{"compound": "Ba3 O14 Pb1 V4", "space_group": "P-1", "method": "DFT (r2SCAN)", "volume [Å³ per atom]": 16.1}
{"compound": "RaIr4S8", "space_group": "C2/m", "method": "DFT (r2SCAN)", "volume [Å³ per atom]": 18.7}
{"compound": "Ge1 K1 Sb1", "space_group": "R3m", "method": "r2SCAN+rVV10", "volume [Å³ per atom]": 31.5}
{"compound": "JBW zeolite silica", "measured": "SiO2 (P3221): volume 12.56 Å³/atom (diffraction)", "method": "DFT (r2SCAN)", "volume [Å³ per atom]": 17.6}
{"compound": "CuZnRhO4", "space_group": "Imma", "method": "DFT (r2SCAN)", "volume [Å³ per atom]": 10.6}
{"compound": "LiTlThTe3", "space_group": "Cmcm", "method": "r2SCAN+rVV10", "volume [Å³ per atom]": 33.1}
{"compound": "Nb15 Rh1", "space_group": "Pm-3m", "method": "DFT (r2SCAN)", "volume [Å³ per atom]": 17.7}
{"compound": "Al3 Fe2 Ti3", "space_group": "P-62m", "method": "DFT (r2SCAN)", "volume [Å³ per atom]": 15.0}